Formula, Symmetry, Case, Functional, Result, experimental value
BaZr(AsO4)2, C2/m, gap: G0W0, "the Bethe-Salpeter equation (on r2SCAN's bands, from G0W0's gap)", calculated photon energy of the first bright exciton (counted from G0W0's gap) 6.04 eV, -
Be2PdS3, P42/mmc, temperature: 300, r²SCAN, share of the heat-carrying phonons' scattering that is by four-phonon collisions at 300 K by the Boltzmann equation in r2SCAN 5 %; free path beyond which half of the heat is carried at 300 K by the Boltzmann equation in r2SCAN 115.1 nm, -
defect chalcopyrite mercury gallium telluride, I-4, -, "r2SCAN, of the electrons alone, at long wavelengths", birefringence 0.034; refractive index 3.170, -
Tl3Se2, R-3m, -, r²SCAN, density 8.50 g/cm³; energy above competing phases 26 meV/atom; cohesive energy 2.66 eV/atom; states at Fermi level 0.38 per eV per atom, -
CsCl-type potassium iodide, -, temperature: 300, "PET-OMAD, anharmonic (SCPH) (on a structure that the potential relaxed and DFT didn't)", "lowest static frequency in the superlattice at 300 K by SCPH in a learned potential 15 cm⁻¹; static frequency of the softest mode that doubles the cell at 300 K by SCPH in a learned potential 18 cm⁻¹; static frequency of the lowest optical mode at Γ, if it's polar, at 300 K by SCPH in a learned potential 66 cm⁻¹; anharmonicity σ at 300 K by SCPH in a learned potential 0.46; vibrational free energy at 300 K by SCPH in a learned potential -94.1 meV per atom; temperature from which it is stable by SCPH in a learned potential 0.0 K", -
RaBeCl4, I41/a, -, r2SCAN+rVV10, calculated band gap 6.13 eV, -
PbMg(CO3)2, R32, -, r²SCAN, density 4.99 g/cm³; energy above competing phases 26 meV/atom; cohesive energy 5.51 eV/atom, -
Ba2ZnO2Br2, C2/m, -, r2SCAN+rVV10, volume 24.4 Å³ per atom, -
Na4Al3Si3O12Cl, P-43n, -, r2SCAN+rVV10, volume 15.0 Å³ per atom, "volume = 15.23 Å³/atom (293 K, diffraction)"
AuInS2, R-3m, temperature: 300, r²SCAN, share of the heat-carrying phonons' scattering that is by four-phonon collisions at 300 K by the Boltzmann equation in r2SCAN 9 %; free path beyond which half of the heat is carried at 300 K by the Boltzmann equation in r2SCAN 87.7 nm, -
rhombohedral trinickel diselenide, R32, -, r²SCAN, plasma energy in r2SCAN 3.29 eV; resistivity at 300 K of a square wire 8 nm wide in r2SCAN 34.9 μΩ cm; phonon-limited resistivity at 77 K by Ziman's formula in r2SCAN 2.17 μΩ cm; rise of the phonon-limited resistivity with temperature at 300 K in r2SCAN 0.37 % per K; Drude lifetime of the electrons at 300 K in r2SCAN 27.0 fs; ratio of the highest to the lowest resistivity by direction 1.12, -
Th2Cu, I4/mcm, -, GGA-PBEsol, logarithmic mean energy of the phonons that couple 8.4 meV; London penetration depth without defects 60 nm; coherence length without defects 96 nm; spread of the superconducting gap over the Fermi surface 23 %; product of λ and the phonons' mean square energy 69 meV², -
Hf2IrSi, Amm2, -, rev-vdW-DF2, energy of formation -0.86 eV per atom, -
Li2SnSe3, Cc, -, "r2SCAN, of the electrons alone, at long wavelengths", birefringence 0.109; refractive index 2.280, -
LaMoBO6, P21, -, HSE, calculated band gap 5.27 eV, -
LuPd2Au, I4/mmm, -, r²SCAN, volume 17.3 Å³ per atom, -
Ba2CaF6, P-62m, -, HSE, calculated band gap 8.14 eV, -
BaUO2Br6, P21, -, r²SCAN, energy of formation -1.95 eV per atom, -
Ca3H4(CN2), R-3m, -, DD-r2SCANH, excess of the least direct gap over the band gap by DD-r2SCANH 1.21 eV, -
Y2PtH4, I4/mmm, -, r²SCAN, net moment 0.00 μB per atom, -
LiInS2, Pmc21, -, GGA-PBEsol, density 3.44 g/cm³, "LiInS2 (orthorhombic, Pna21): density = 3.54 g/cm³"
Tl2ZnS4, P21/m, -, r2SCAN+rVV10, density-of-states mass of the electrons 0.12 mₑ; electron mass in the lightest direction 0.12 mₑ; electron mass in the heaviest direction 0.15 mₑ; electrons' distance to the next band at their edge 0.79 eV; density-of-states mass of the holes 3.23 mₑ; hole mass in the lightest direction 0.66 mₑ, -
ZrBeB, I41md, -, anisotropic Eliashberg theory in PBEsol, superconducting temperature by anisotropic Eliashberg theory 1.6 K, -
BiCr3S6, C2/m, -, r2SCAN+rVV10, mean electron mass 0.34 electron masses, -